| formula | symmetry | system | method | remark | result | lab value |
|---|---|---|---|---|---|---|
| half-Heusler HfPtSn | - | - | LDA | - | static dielectric constant 19.6 | - |
| PdPb2 intermetallic | I4/mcm | - | SevenNet-0 (machine-learned potential) | - | volume 24.4 Å³/atom | volume 22.95 Å³/atom (diffraction) |
| β-Sn3N4 | - | - | PET-OMat-S+D3(BJ) (machine-learned potential) | - | shear modulus (Hill average) 21.37 GPa; Young's modulus (Hill average) 60.30 GPa; elastic constant C11 147.0 GPa; elastic constant C12 104.0 GPa; elastic constant C13 68.45 GPa; elastic constant C33 244.2 GPa | Sn3N4 (γ, spinel, Fd-3m): shear modulus 64 GPa (nanoindentation) |
| Cu2SSe | P-6m2 | at 6 GPa | MACE-MPA-0 (machine-learned potential) | - | volume 17.6 Å³/atom | - |
| Mg2SSe | Pmn2_1 | - | PBEsol | without LO-TO splitting | highest zone-center phonon frequency 341 cm-1 | - |
| TaMn2 intermetallic | P6_3/mmc | - | SevenNet-l3i5 (machine-learned potential) | - | volume 13.2 Å³/atom | volume 13.26 Å³/atom (diffraction) |
| potassium rubidium chromium oxide KRbCr2O3 | R-3m | - | vdW-DF-C09 | - | theoretical band gap 0.00 eV | - |
| potassium lutetium hafnium oxide KLuHf2O6 | Pmm2 | - | PBE | doubtful: it includes the strain energy of another functional's geometry | formation energy -3.22 eV/atom | - |
| InGa3Sb2P6 | P-4m2 | - | PET-OMAD-S (machine-learned potential) | without LO-TO splitting | highest zone-center phonon frequency 369 cm-1 | - |
| tungsten chromium oxide WCrO6 | Cmm2 | fixed WMoO6 cell | PBE | doubtful | mean electron effective mass 1.20 m_e | - |
| PbSiCSn | P3m1 | - | PW91 | - | volume 22.8 Å³/atom | - |
| calcium gallium tin oxide CaGa2SnO6 | R-3 | 3 GPa | PBEsol+D3(BJ) | - | theoretical smallest direct gap 3.360 eV | - |
| indium yttrium aluminum nitride InY2AlN4 | P-4m2 | - | HSE06@PBE | - | theoretical band gap 1.20 eV | - |
| half-Heusler ErNiSb | - | -0.75% isotropic strain within the (001) plane | PBEsol | - | net magnetic moment 0.95 μB/atom | - |
| indium gallium bismuth chloride InGaBiCl | P3m1 | - | r2SCAN | doubtful: it includes the strain energy of another functional's geometry | formation energy -0.26 eV/atom | - |
| HfMoN2 | P-6m2 | - | PW91 | - | density of states within about 0.2 eV of the Fermi level 0.614 states/eV per atom; mean Fermi velocity 2.787 10⁵ m/s | - |